Computed values

Measurements on NbSe2 (P-6m2) find a volume of 22.24 Å³/atom (diffraction). 4H-NbSe2 (P-6m2) was studied in r2SCAN+rVV10, where its volume equals 22.4 Å³ per atom. Within r2SCAN, cubic ZnSc2Se4 (Fd-3m, no. 227) is found to have a volume of 23.8 Å³ per atom. Within r2SCAN, Zr8C3N4 (C2/m) is found to have a volume of 13.3 Å³ per atom. tetragonal KAg3Ga20S32 (I-42m, no. 121) was studied in HSE06, where its volume equals 22.9 Å³ per atom. Within HSE06, orthorhombic Ca2TiO4 (Pbam, no. 55) is found to have a volume of 12.1 Å³ per atom. Within HSEsol, B1 barium oxide is found to have a volume of 20.5 Å³ per atom. pyrochlore yttrium hafnate (Fd-3m, no. 227) was studied in r2SCAN, where its volume equals 13.0 Å³ per atom. rhombohedral RbMn4S8 (R-3m, no. 166) was studied in r2SCAN, where its volume equals 25.3 Å³ per atom. farringtonite-type MgCo2(PO4)2 was studied in r2SCAN, where its volume equals 12.2 Å³ per atom. Within r2SCAN, orthorhombic La2Cu2Al (Immm, no. 71) is found to have a volume of 22.5 Å³ per atom. Ca2MgPt2 (Immm) was studied in r2SCAN, where its volume equals 21.9 Å³ per atom. orthorhombic ScInGaAlO6 (Pna2_1, no. 33) (spin polarisation off) was studied in r2SCAN, where its volume equals 11.2 Å³ per atom.